Crystal & Symmetry & Case & Theory & Remark & Result & lab value \\
\hline
monoclinic Mg$_5$Zr & P2/m & - & optB86b-vdW & - & average volume per atom 22.0 Å3/atom & - \\
orthorhombic PtTa$_5$ & Cmmm & - & HSE06 & without LO-TO splitting & top zone-centre optical mode 185 cm^-1 & - \\
LaYTe2N6 & Amm2 & - & rVV10 & doubtful: it includes the strain energy of another functional's geometry & formation energy from the elements -0.02 eV atom⁻¹ & - \\
triclinic Cs$_2$K$_3$RbS$_2$Se$_3$Te & P1 & - & PET-MAD-S 1.6 (machine-learned potential) & - & average volume per atom 39.0 Å3/atom & - \\
monoclinic Co$_2$LuY & Pm & - & HSE06 & - & density of states N(E) averaged over approximately E$_F$ ± 0.4 eV 0.496 states/eV per atom & - \\
trigonal C$_2$Mn$_3$Sn$_2$V & P3m1 & - & PBEsol+DMFT & - & maximum dynamically screened moment of a d shell in the paramagnetic state 1.796 μB; highest instantaneous on-site magnetic moment of the d electrons 2.575 μB & - \\
tetragonal Ag$_2$Se$_2$Sr & I4/mmm & - & N12 & - & m$_e$* 0.08 m0 & - \\
hexagonal iron monoboride (FeB) & P$\bar{6}$m2 & biaxially strained by +2.25% in the (11$\bar{2}$0) plane & r²SCAN & without LO-TO splitting & top zone-centre optical mode 594 cm^-1 & - \\
ordered Cs₀.₂₅Rb₀.₅K₀.₂₅H & P4/mmm & -4.5% (001) biaxial strain & GGA-PBEsol & without LO-TO splitting & top zone-centre optical mode 755 cm^-1 & - \\
ZrIr2Zn & Fm-3m & - & rSCAN & - & density of states N(E) averaged over approximately E$_F$ ± 0.2 eV 0.108 states/eV per atom & - \\
orthorhombic AlNi$_2$Y$_2$ & Immm & same cell size and shape as Er$_2$Ni$_2$Al & SevenNet-l3i5 (machine-learned potential) & - & lowest zone-centre optic mode frequency (negative when imaginary) 116.0 cm^-1 & - \\
HfO2 & P42/nmc & +2% uniaxial strain along [110], other dimensions held & HSE06 & - & computed minimum direct band gap 6.254 eV & unstrained HfO2 (monoclinic, P21/c): smallest direct gap = 5.61 eV (powder, 300 K, diffuse reflectance) \\
monoclinic AlAsIn$_3$P$_3$ & Cm & same cell size and shape as In$_3$AlP$_3$Sb & HSE06 & - & computed bandgap energy 1.19 eV & - \\
trigonal GaSbSi & P$\bar{3}$m1 & - & GGA-PBEsol & - & single-crystal elastic constant C33 133.2 GPa; single-crystal elastic constant C44 33.18 GPa; isotropic Poisson ratio (VRH) 0.256; Vickers hardness (empirical model) 5.288 GPa; longitudinal wave velocity of the polycrystalline aggregate 4.735 km/s; transverse elastic wave velocity in the polycrystal 2.711 km/s & - \\
cubic FeMn$_2$Sn & F$\bar{4}$3m & - & TM & - & density of states N(E) averaged over approximately E$_F$ ± 0.2 eV 0.887 states/eV per atom; average band velocity magnitude at E$_F$ 2.535 10⁵ m/s; spin polarisation in the vicinity of the Fermi level -10.96 %; highest spin moment of any atom 3.106 μB & - \\
trigonal Be$_5$CaP$_4$ & P$\bar{3}$m1 & - & LDA & - & average volume per atom 13.4 Å3/atom & - \\
monoclinic AgBaPd$_2$Sr & C2 & - & r²SCAN & - & average volume per atom 25.7 Å3/atom & - \\
V4InSiC2 & P-6m2 & - & MACE-MPA-0 (machine-learned potential) & - & Hill shear modulus 85.21 GPa; Young's modulus (Voigt–Reuss–Hill average) 218.3 GPa; single-crystal elastic constant C11 297.8 GPa; single-crystal elastic constant C12 113.8 GPa; single-crystal elastic constant C13 106.3 GPa; single-crystal elastic constant C33 250.9 GPa & - \\
rhombohedral Ba$_2$InMg$_3$ & R$\bar{3}$m & same cell size and shape as Ba$_2$Mg$_3$Al & HSE06 & - & density of states N(E) averaged over approximately E$_F$ ± 0.2 eV 0.724 states/eV per atom & - \\
tetragonal AlAu$_2$BaCa & I$\bar{4}$m2 & - & r2SCAN-L & - & density of states N(E) averaged over approximately E$_F$ ± 0.2 eV 0.663 states/eV per atom & - \\
Au4AgSn3 & Pmm2 & +1% uniaxial strain along [001] & rSCAN & - & density of states N(E) averaged over approximately E$_F$ ± 0.2 eV 0.370 states/eV per atom & - \\
tetragonal BeCdS$_4$Zn$_2$ & P$\bar{4}$2m & - & GGA-PBEsol & - & longitudinal wave velocity of the polycrystalline aggregate 5.413 km/s; transverse elastic wave velocity in the polycrystal 2.817 km/s; elastic Debye temperature θ$_D$ 351.4 K & - \\
rhombohedral Al$_3$NiPt$_2$ & R3m & biaxially strained by +0.5% in the (11$\bar{2}$0) plane & r²SCAN & - & relative change in the (11$\bar{2}$0) interplanar spacing -0.812 % & - \\
monoclinic Pb$_2$S$_2$SeSn$_2$Te & Pm & +1.2% axial strain in the [100] direction & LDA & - & average volume per atom 26.8 Å3/atom & - \\